monoclinic Y2WO6 (yttrium oxytungstate) (space group P2/c, #13) / HSE06 / cell volume per atom 12.4 Å³/atom [measured: Y2WO6 (P212121): volume 13.01 Å³/atom (diffraction)]
monoclinic Ta2WCN2 (space group Pm, #6) / r2SCAN / cell volume per atom 11.3 Å³/atom
cubic lithium gold telluride Li3AuTe2 (space group Pn-3m, #224) / r2SCAN / cell volume per atom 23.3 Å³/atom
monoclinic RuP4 (ruthenium tetraphosphide) (space group C2/c, #15) / r2SCAN / cell volume per atom 15.9 Å³/atom [measured: RuP4 (P-1): volume 15.44 Å³/atom (diffraction)]